DFT (r2SCAN) run on ScFeGe [I4/mmm] finished: mean density of states in a window of roughly ±0.2 eV centred on E_F = 0.357 states/eV per atom, spin polarization near the Fermi level = 8.00 %, largest single-site spin moment (m_max) = 0.887 μB [experiment: ScFeGe (P-62m): ordered moment 0.53 μB (for Fe, at 4 K, by neutron diffraction, on a single crystal)]
hybrid DFT (HSE06) run on Nb₂Co₃Al(101̄0) surface [P6₃/mmc], 8.4 Å film finished: mean density of states in a window of roughly ±0.2 eV centred on E_F = 0.611 states/eV per atom
WC run on Heusler TiNi₂Al(110) surface, 4.1 Å film finished: mean density of states in a window of roughly ±0.2 eV centred on E_F = 1.135 states/eV per atom
DFT-PBEsol run on Bi₂AsS [R3̄m] finished: mean density of states in a window of roughly ±0.2 eV centred on E_F = 0.459 states/eV per atom, mean Fermi velocity ⟨v_F⟩ = 8.647 10⁵ m/s
DFT (r2SCAN) run on Nb₂Ru₆B(111) surface [Fm3̄m], 9.1 Å film finished: mean density of states in a window of roughly ±0.2 eV centred on E_F = 1.007 states/eV per atom
r²SCAN+D3(BJ) run on Mg3Y3IrPt2 [P-62m], (10-10) surface, 12.6 Å film finished: mean density of states in a window of roughly ±0.2 eV centred on E_F = 0.629 states/eV per atom
hybrid DFT (HSE06) run on Cu₂InSeS₂(010) surface [Cc], 11.6 Å film finished: mean density of states in a window of roughly ±0.2 eV centred on E_F = 0.428 states/eV per atom
DFT-PBEsol run on ordered HfSb₀.₅As₀.₂₅P₀.₂₅(112̄0) surface [P3̄m1], 5.7 Å film finished: mean density of states in a window of roughly ±0.2 eV centred on E_F = 0.392 states/eV per atom